According to PET-OMAD-S (machine-learned potential), elpasolite AgCs2SbCl6 has a V/N of 29.6 Å^3/atom. As measured, it has a volume of 30.32 Å³/atom (213 K, diffraction).

According to PBEsol, B2 AgSc has a density of states N(E) averaged over approximately EF ± 0.2 eV of 0.841 states/eV per atom, an average vF of 4.430 10⁵ m/s and a temperature of fusion (T_fus) of 1548 K. In the lab, it shows a melting point of 1523 K (polycrystal, DTA on heating).

According to PBE+D3(BJ), GaIn3S4 [P3m1] (remark: without LO-TO splitting) has a highest Γ-point phonon frequency of 309 1/cm.

At the PBEsol level, a sheet of GeSSe (on the lattice of SnSSe) shows an effective mass of electrons of 0.32 m₀.

At the AM05 level, Ni2GeSi [P4/mmm] (remark: doubtful: it relaxed to a cell whose proportions differ from the given one's by over 8%) shows a density of states N(E) averaged over approximately EF ± 0.2 eV of 0.416 states/eV per atom and an average vF of 5.768 10⁵ m/s.

According to GLLB-SC, GaIn3P4 [P-43m] (-2% biaxial strain in the (001) plane) has an effective mass of electrons of 0.10 m₀.

According to PBEsol, Os2KS6 [Fd-3m] (at 8 GPa) has a V/N of 20.3 Å^3/atom.

At the PBEsol level, Ni2RuSi6 [P-3m1] shows a V/N of 13.6 Å^3/atom.